Simulation summary

## MgHgBeS$_{3}$ (Imm2)
DFT (PBEsol) results
lowest ω$_{opt}$(Γ) (< 0 if imaginary): 37.60 cm-1

## TiRuGe (P6$_{3}$/mmc)
PET-OMAD-S (machine-learned potential) results
lowest ω$_{opt}$(Γ) (< 0 if imaginary): -117.3 cm-1

## InGa$_{3}$Al$_{2}$N$_{6}$ (Pmm2)
PET-OMAD-S+D3(BJ) (machine-learned potential) results
lowest ω$_{opt}$(Γ) (< 0 if imaginary): 88.19 cm-1
lattice thermal conductivity (κ$_{xx}$ + κ$_{yy}$ + κ$_{zz}$)/3 at 300 K: 54.56 W/mK
Tr(κ$_{L}$)/3 at 300 K with zero isotopic mass variance: 56.92 W/mK

## In$_{4}$AlAs$_{3}$Sb$_{2}$ (R3m), (0001) biaxial strain, ε = -1.5%
DFT (PBEsol) results
lowest ω$_{opt}$(Γ) (< 0 if imaginary): 25.99 cm-1

## BaLaAgS$_{3}$ (Cmcm), uniaxial [001] strain of -3%
HSE06 hybrid DFT results
lowest ω$_{opt}$(Γ) (< 0 if imaginary): 47.01 cm-1

## K$_{2}$BiO$_{3}$F (I4mm)
SevenNet-0 (machine-learned potential) results
lowest ω$_{opt}$(Γ) (< 0 if imaginary): 93.71 cm-1

## Co$_{2}$ZrGe$_{2}$ (I4/mmm)
HSE06 hybrid DFT results
lowest ω$_{opt}$(Γ) (< 0 if imaginary): 144.0 cm-1

## MgLaIrGe$_{2}$ (I-4m2)
HSE03 results
lowest ω$_{opt}$(Γ) (< 0 if imaginary): 89.94 cm-1

## wurtzite CdO, +2% strain along [1-100], no Poisson relaxation
DFT (PBEsol) results
lowest ω$_{opt}$(Γ) (< 0 if imaginary): 57.51 cm-1

## triclinic BeAg2GeTe3Se (P1, #1), -1.5% biaxial strain parallel to (001)
PET-OMAD-S (machine-learned potential) results
lowest ω$_{opt}$(Γ) (< 0 if imaginary): 27.35 cm-1

## CdAl2 (Fm-3m)
PET-OMat-S (machine-learned potential) results
lowest ω$_{opt}$(Γ) (< 0 if imaginary): 190.3 cm-1

## KClF$_{6}$ (R-3)
DFT (PBEsol) results
remark: doubtful: two programs disagree under PBEsol
lowest ω$_{opt}$(Γ) (< 0 if imaginary): 36.51 cm-1

## chalcopyrite AgGaSe$_{2}$, at 6 GPa
DFT (PBEsol) results
lowest ω$_{opt}$(Γ) (< 0 if imaginary): -27.74 cm-1

## MgWO$_{4}$ (I4$_{1}$/a)
DFT (PBEsol) results
lowest ω$_{opt}$(Γ) (< 0 if imaginary): 83.21 cm-1
orientationally averaged electronic relative permittivity ε$_{r}$,∞: 4.366
long-wavelength index of refraction (isotropic average): 2.090
expt.: MgWO4 (P2/c): refractive index 2.167 (at 1064 nm, greatest principal value, prisms)

## beta-GaS (P63/mmc), +1% uniaxial strain along [11-20]
rVV10 results
lowest ω$_{opt}$(Γ) (< 0 if imaginary): 24.07 cm-1

## LiMgTlF$_{4}$ (I4mm)
SevenNet-l3i5 (machine-learned potential) results
lowest ω$_{opt}$(Γ) (< 0 if imaginary): 16.44 cm-1

## ScGaAl$_{2}$N$_{4}$ (Cmmm)
DFT (PBEsol) results
lowest ω$_{opt}$(Γ) (< 0 if imaginary): 176.2 cm-1
orientationally averaged electronic relative permittivity ε$_{r}$,∞: 7.073
lattice thermal conductivity (κ$_{xx}$ + κ$_{yy}$ + κ$_{zz}$)/3 at 300 K: 14.52 W/mK
Tr(κ$_{L}$)/3 at 300 K with zero isotopic mass variance: 14.60 W/mK
long-wavelength index of refraction (isotropic average): 2.660

## TaWSi2As2 (P4mm)
DFT (PBEsol) results
lowest ω$_{opt}$(Γ) (< 0 if imaginary): 114.2 cm-1

## Sr2Mg3O5 (Immm), -0.8% uniaxial strain along [001]
r2SCAN meta-GGA results
lowest ω$_{opt}$(Γ) (< 0 if imaginary): -92.77 cm-1
orientationally averaged electronic relative permittivity ε$_{r}$,∞: 3.429
long-wavelength index of refraction (isotropic average): 1.852

## MgZn$_{6}$Se$_{6}$Te (R3m)
r2SCAN meta-GGA results
lowest ω$_{opt}$(Γ) (< 0 if imaginary): 25.60 cm-1
lattice thermal conductivity (κ$_{xx}$ + κ$_{yy}$ + κ$_{zz}$)/3 at 300 K: 9.373 W/mK
κ$_{lat}$ ⊥ c at 300 K: 10.33 W/mK
c-axis lattice thermal conductivity at 300 K: 7.462 W/mK
Tr(κ$_{L}$)/3 at 300 K with zero isotopic mass variance: 9.854 W/mK

## Mg$_{2}$Sc$_{2}$Ni (I4/mmm), (001) biaxial strain, ε = -2%
DFT (PBEsol) results
lowest ω$_{opt}$(Γ) (< 0 if imaginary): 117.3 cm-1

## orthorhombic NiGe (Pnma), -3% biaxial strain in the (001) plane, other dimensions held
DFT (PBEsol) results
lowest ω$_{opt}$(Γ) (< 0 if imaginary): 114.0 cm-1

## Sn$_{2}$Ge$_{3}$S$_{2}$Te$_{3}$ (Cm), uniaxial [100] strain of -1%
DFT (PBEsol) results
lowest ω$_{opt}$(Γ) (< 0 if imaginary): 26.82 cm-1

## Pb2CdS3 (Immm)
MACE-MPA-0 (machine-learned potential) results
lowest ω$_{opt}$(Γ) (< 0 if imaginary): -56.28 cm-1